Calculated properties

Experimentally, NaReO4 (I41/a) has a density of 5.39 g/cm³ (298 K). When NaReO4 (I41/a) is calculated with r²SCAN, the density ρ is 5.49 g cm⁻³, the energy above the convex hull of competing phases is -191 meV/atom and the E_coh is 5.31 eV per atom.
We ran Boltzmann equation in r2SCAN on HgGa4Sb4Te (R3m) and found that its relative coherence contribution to the lattice thermal conductivity at 300 K (BTE, r2SCAN) is 2.63 %, its ratio of κL in the most conductive direction to that in the least conductive at 300 K (Boltzmann transport, r²SCAN) is 3.71, its κ_lat along the lowest-conductivity axis (T = 300 K, BTE, r²SCAN) is 1.30 W/(m K), its r2SCAN Boltzmann-equation mean phonon linewidth relative to frequency at 300 K is 2.28 % and its average lattice thermal conductivity at 300 K from the Boltzmann transport equation with r2SCAN is 3.64 W/(m K).
When tetragonal TbPO4 is calculated with r²SCAN, the bulk elastic modulus is 154 GPa.
We ran r²SCAN on Ra2DyNbO6 (Fm-3m) (remark: 4f moments left out) and found that its net magnetization is 0.00 μ_B/atom.
We ran HSE06 on PbTi2O5 (Pmmn) and found that its volume is 14.2 Å3/atom.
We ran r²SCAN on Al1 Fe8 (I4/mmm) and found that its largest site-resolved magnetic moment is 2.77 μ_B, its net magnetization is 2.24 T, its abs((N_↑ − N_↓)/(N_↑ + N_↓)) at EF is 47 % and its energy gain of the FM state over the most stable alternative spin configuration is 218 meV per magnetic atom.
When Ag2SO4 (Fddd) is measured, the density is 5450 kg/m³ (302 K). When thenardite-type Ag2SO4 is calculated with r2SCAN+rVV10, the density ρ is 5.53 g cm⁻³, the energy above the convex hull of competing phases is -33 meV/atom and the E_coh is 3.99 eV per atom.
We ran r²SCAN on B6 Ga1 O18 Sr6 Y1 (R-3) and found that its density ρ is 4.40 g cm⁻³, its energy above the convex hull of competing phases is -16 meV/atom and its E_coh is 6.36 eV per atom.
We ran r2SCAN+U on Fe1 Mg1 Mn1 O6 Ta1 (R3) and found that its bulk elastic modulus is 180 GPa.
When a (0001) slab of Nb6 Sn6 Tb1 (P6/mmm) is calculated with r²SCAN, the specific surface energy is 1.36 J/m^2.
When Ag1 Ga1 Ge1 O4 (R3c) is calculated with r²SCAN, the high-frequency dielectric constant is 2.60, the minimum optical phonon frequency at q = 0 is 30 cm^-1, the highest zone-centre vibrational frequency including the LO shift is 925 cm^-1 and the average polar-mode frequency ⟨ω⟩ is 153 cm^-1.
When Ge2 Te3 (P-31m) (temperature: 300, mass of: Ge, mass: 12.0) is calculated with Boltzmann equation in r2SCAN+rVV10, with Ge's mass set to 12, the r²SCAN BTE mode-averaged phonon linewidth normalized by frequency at 300 K with mass substitution on one element is 3.42 %, the share of κ_lat due to interband phonon tunnelling at 300 K (r2SCAN, Boltzmann equation, mass substitution on one element) is 5.34 %, the Γ_4ph/Γ_total of heat-carrying phonons at 300 K (r2SCAN, BTE, mass of one element changed) is 7.1 % and the phonon MFP at 50% κL accumulation at 300 K from the r2SCAN BTE with the atomic mass of one element modified is 37.4 nm.
We ran Boltzmann equation in r2SCAN+rVV10 on Ge1 Se2 Sn1 (Pm) and found that its relative coherence contribution to the lattice thermal conductivity at 300 K (BTE, r2SCAN) is 8.87 % and its r2SCAN Boltzmann-equation mean phonon linewidth relative to frequency at 300 K is 4.83 %.
We ran Boltzmann equation in r2SCAN+U+rVV10 on Ca2VCl6 (C2/m) and found that its off-diagonal share of the phonon thermal conductivity at 300 K in an r2SCAN+U BTE calculation is 5.00 %, its r2SCAN+U+vdW anisotropy of κ_lat at 300 K (max/min over directions) is 8.1 and its frequency-normalised mean phonon broadening at 300 K in r2SCAN+U with van der Waals interactions is 2.5 %.
We ran r²SCAN on Cr5B3 (I4/mcm) (wavelength: 430, thickness: 10) and found that its CIELAB b* is -1, its C* value in CIELAB colour space is 1, its integrated solar absorptance A_sol of an optically flat surface is 37 %, its visible light transmittance of a film 10 nm thick is 22 %, its spectral width of the hyperbolic region is 0.00 eV and its reflectivity difference ΔR between polarisations at λ = 430 nm is 0 points.
We ran HSE06 on scheelite-type SmAsO4 (temperature: 300) and found that its HSE06 BTE lattice thermal conductivity κL in the best-conducting direction at 300 K is 8.81 W/(m K), its isotropic average of κl at 300 K in the absence of isotopic disorder (HSE06 Boltzmann transport calculation) is 8.01 W/(m K), its relative weight of the four-phonon channel in the scattering of phonons that carry heat, from HSE06-based Boltzmann transport at 300 K is 2.8 %, its phonon mean-free-path at a normalised accumulated thermal conductivity of 0.5 at 300 K (Peierls–Boltzmann equation, HSE06) is 39.4 nm, its κph(300 K) along a from HSE06 Boltzmann transport calculations is 8.81 W/(m K) and its lattice thermal conductivity κb at 300 K from HSE06 BTE calculations is 8.81 W/(m K).
When Tl2HgSnSe4 (I-42m) is calculated with HSE06, the HSE06 Fermi surface complexity factor for electrons is 1, the HSE06 electron effective mass along the lightest direction is 0.52 m_0, the HSE06 electron effective mass along the heaviest direction is 0.68 m_0, the minimum vertical separation between the two lowest conduction bands near the CBM (HSE06) is 1.15 eV, the assured electron Fermi-surface complexity factor Nv*K* at the HSE06 level is 1 and the assured HSE06 electron DOS effective mass is 0.58 m_0.
When Si2(CN2)N2 (Aea2) is calculated with the Bethe-Salpeter equation (on r2SCAN's bands), the S1 exciton binding energy (BSE) is 1.793 eV, the ΔEST is 644.1 meV, the polarization-maximized oscillator strength of the lowest bright excitonic transition is 2.3 per nm³, the first bright exciton's total oscillator strength is 0.78 per nm³, the energy spacing from the lowest singlet exciton (S1) to the first nondark one is 1165 meV and the energy separation from S1 to the first bright excitonic state is 1165 meV.
When Ti2VMo2 (I4/mmm) is calculated with r²SCAN (remark: the magnetic order is undecided), the net magnetization is 0.25 μ_B/atom.
When a (100) slab of Ga1 Se4 Ta4 Te4 (F-43m) is calculated with r²SCAN, the VBM depth below vacuum is 4.87 eV.
We ran r²SCAN on Cu2 Ru1 Y3 (P-3m1) and found that its enthalpy of formation is -0.28 eV per atom.
When B2 Ca1 O6 Sr2 (C2/m) is calculated with r²SCAN, the enthalpy of formation is -3.11 eV per atom.
When Cs1 I2 In1 (P21/c) is calculated with Boltzmann equation in r2SCAN+rVV10, the r2SCAN Boltzmann-equation mean phonon linewidth relative to frequency at 300 K is 11.78 %.
We ran r²SCAN on Mn1 Pt6 Zr1 (P4/mmm) and found that its shear modulus is 94 GPa and its Young's modulus E is 247 GPa.
We ran r²SCAN on a (112) slab of B4 Mn2 V1 (Immm) and found that its specific surface energy is 2.55 J/m^2.
We ran r²SCAN on Cu5 Pt7 (Pmm2) and found that its volume is 13.8 Å3/atom.
Experimentally, FeRh (CsCl-type, Pm-3m) has a saturation moment per atom of 1.85 μB (polycrystal, 52.0 at.% Rh; high-temperature ferromagnetic phase, extrapolated to 0 K, magnetization). We ran r²SCAN on FeRh (R-3m) and found that its net magnetization is 0.00 μ_B/atom.
As measured, Ba2 S3 Zn1 (Pnma) has a band gap of 3.18 eV (powder, optical absorption spectrum). When Ba2 S3 Zn1 (Pnma) is calculated with r²SCAN, the calculated VBM–CBM gap is 2.45 eV.
When Zr(SO4)2 (Pnma) is calculated with DD-RSH-CAM with spin-orbit coupling, the calculated smallest vertical gap relative to the band gap Eg, both from DD-RSH-CAM is 0.00 eV.
When Sc2Cu3Al5 (Cmc21) is calculated with r²SCAN, the room-temperature resistivity is 28.6 micro-ohm cm.
When Ga1 Mg3 Ni2 (Fd-3m) (double counting: fixed, bands: pbesol, kelvin: 600) is calculated with PBEsol+DMFT at 600 K with a fixed double counting, paramagnetic, with an assumed rate for phonons (remark: with mostly assumed scattering), the electrical resistivity ρ of the paramagnetic phase at 600 K from DMFT is 33 micro-ohm cm and the paramagnetic DMFT Seebeck coefficient at 600 K is -31.7 μV K⁻¹.
In the lab, ZnAl2O4 (Fd-3m) shows a refractive index of 1.805 (gahnite (spinel), at 589 nm, natural mineral). We ran HSE06, of the electrons alone, at long wavelengths on gahnite (ZnAl2O4) and found that its birefringence magnitude is 0.000 and its index of refraction (n) is 1.773.